rhombohedral In7P6Sb (R3m, no. 160) was studied in HSE06, where its V/N equals 27 A^3/atom.
Within BLYP, hexagonal VTaCN (P-6m2, no. 187) is found to have a V/N of 12 A^3/atom.
rhombohedral BeZnSTe (R3m, no. 160) (uniaxial strain ∥ [0001]: +0.8%) was studied in PBEsol, where its V/N equals 21 A^3/atom.
Within r2SCAN+D3(BJ)-ATM, Sr6AsN (C2/m) (-1% uniaxial strain along [100]) is found to have a V/N of 39 A^3/atom.
Within r2SCAN+D3(BJ), monoclinic ordered W0.75Mo0.25SO (Pm, no. 6) (uniaxial strain ∥ [100]: -2%) is found to have a V/N of 15 A^3/atom.
monoclinic TCNE (P2_1/c, no. 14) (under 1 GPa) was studied in HSE06+D3(BJ), where its V/N equals 14 A^3/atom.
Within r2SCAN, tetragonal intermetallic Ba2Zn (I4/mcm, no. 140) is found to have a V/N of 44 A^3/atom.
HfTa2Nb2 (P-1) was studied in r2SCAN, where its V/N equals 19 A^3/atom.
rhombohedral ordered Sc0.5Al0.5N (R-3m, no. 166) was studied in GAM, where its V/N equals 10 A^3/atom.
W8AlC3 (P422) was studied in HSE06, where its V/N equals 13 A^3/atom.
tetragonal hafnium silicide (Hf3Si2) (P4/mbm, no. 127) was studied in AM05, where its V/N equals 17 A^3/atom.
monoclinic copper mercury thallium telluride (CuHgTlTe3) (Cm, no. 8) was studied in PET-OMAD-S (machine-learned potential), where its V/N equals 32 A^3/atom.
Within MS-B86bl, cubic silver cobalt silicide (Ag3Co4Si4) (I-43m, no. 217) is found to have a V/N of 14 A^3/atom.
hexagonal lanthanum ruthenium boride (LaRu3B2) (P6/mmm, no. 191) was studied in r2SCAN, where its V/N equals 14 A^3/atom. Experiment gives LaRu3B2 (P6/mmm) a volume of 13.63 Å³/atom (diffraction).
Within TPSSh, cubic lead zinc telluride (PbZn3Te4) (P-43m, no. 215) is found to have a V/N of 33 A^3/atom.
Ca2SnSe2S (Imm2) was studied in LDA, where its V/N equals 24 A^3/atom.